{"compound": "trigonal Sc2GaN3", "space_group": "P-3m1, no. 164", "method": "PBE", "volume [Å³/atom]": 10.9}
{"compound": "rhombohedral Sb", "space_group": "R-3m", "system": "-2% biaxial strain in the (10-10) plane", "method": "r²SCAN", "Drude plasma energy (mean over directions) [eV]": 2.358, "energy relative to the unstrained cell [meV/atom]": 4.494, "mean in-plane stress, positive in tension [GPa]": -1.145}
{"compound": "hexagonal ZnS", "system": "ε_biax = -3% in the (11-20) plane, all other strains zero", "method": "rev-vdW-DF2", "hole mass (harmonic mean over directions) [m_e]": 0.454, "lab value": "unstrained ZnS (P63mc): hole mass 1.4 m_e (along c, top)"}
{"compound": "zincite (ZnO)", "method": "PBE0@PBE", "calculated smallest direct gap [eV]": 3.298, "lab value": "band gap 3.2 eV (bulk)"}